Simulation summary

## BGaNP (No. 12)
rev-vdW-DF2 results
bulk elastic modulus: 72 GPa

## Ag₂HfO₄Rb₂ (No. 21)
DFT (PBEsol) results
lowest zone-center optical phonon frequency (negative if imaginary): -35.20 1/cm

## IrPt (No. 141), in the unit cell of IrCo
DFT (PBEsol) results
average DOS within approximately ±0.2 eV of the Fermi level: 0.819 states/eV per atom
Fermi-surface average of v_F: 5.936 10⁵ m/s

## K2LaRuO6 (Fm-3m)
DFT (r2SCAN) results
atomic volume: 15.3 Å3/atom

## Ag₂Cr₃NbS₈ (No. 166), uud state
DFT-LDA results
magnetic moment per atom: 0.20 μB per atom

## RbTe (No. 55), +1.6% uniaxial deformation along [100]
DFT (r2SCAN) results
directionally averaged hole effective mass (harmonic mean): 0.657 m0
E_strained − E_unstrained: 0.527 meV atom⁻¹
longitudinal stress in uniaxial tension (+) or compression (−): 0.260 GPa

## Lu₃S₄ (No. 12)
vdW-DF2 results
average DOS within approximately ±0.2 eV of the Fermi level: 0.245 states/eV per atom

## MgCo2O4 (Fd-3m)
DFT-LDA results
remark: doubtful: it includes the strain energy of another functional's geometry
formation energy per atom: -1.92 eV atom⁻¹

## Co₄IrNi₃ (No. 10)
SevenNet-l3i5 (machine-learned potential) results
lowest zone-center optical phonon frequency (negative if imaginary): 58.39 1/cm

## B₆LaY₂ (No. 166)
WC results
average DOS within approximately ±0.2 eV of the Fermi level: 0.440 states/eV per atom

## AcCl₄K (No. 123)
hybrid DFT (HSE06) results
calculated electronic band gap: 5.88 eV

## NiTiZn₅ (No. 123)
DFT (PBEsol) results
calculated electronic band gap: 0.00 eV

## tin diselenide (No. 160), under 0.5 GPa pressure
rev-vdW-DF2 results
atomic volume: 24.7 Å3/atom
measured: SnSe2 (P-3m1) at ambient pressure: volume 25.64 Å³/atom (diffraction)

## CCl₆OTl₄ (No. 160)
r²SCAN+rVV10 results
remark: doubtful
electron effective mass m*: 1.01 m0

## HfNi₅Y₄ (No. 123)
TASK results
average DOS within approximately ±0.2 eV of the Fermi level: 0.675 states/eV per atom

## HfNb₂O₈Ti (No. 10)
hybrid DFT (HSE06) results
magnetic moment per atom: 0.17 μB per atom

## ScMn2Al5 (I4/mmm)
PET-OMat-S (machine-learned potential) results
atomic volume: 15.3 Å3/atom

## A15 CoV₃, (110)-plane biaxial strain: -1%
DFT (PBEsol) results
average DOS within approximately ±0.2 eV of the Fermi level: 0.769 states/eV per atom
E_strained − E_unstrained: 3.179 meV atom⁻¹
average in-plane stress (σ_xx + σ_yy)/2 (tensile > 0): -4.257 GPa

## AuCrS₂ (No. 13)
PBEsol+DMFT results
remark: not the ground state
maximum PM-phase persistent d-shell moment: 3.052 μ_B
maximum short-time (τ = 0) d-shell moment: 3.276 μ_B

## CoPt2Pd2 (I4/mmm)
SevenNet-l3i5 (machine-learned potential) results
lowest zone-center optical phonon frequency (negative if imaginary): 71.04 1/cm

## Co₅Si₃U (No. 123)
DFT (PBEsol) results
bulk elastic modulus: 174 GPa

## InNb₁₅ (No. 221)
SCAN results
calculated electronic band gap: 0.00 eV

## MoTi₂V₃ (No. 166)
RPA@r²SCAN results
formation energy per atom: 0.02 eV atom⁻¹

## Ge₂MoTi₂ (No. 127)
DFT (r2SCAN) results
calculated electronic band gap: 0.00 eV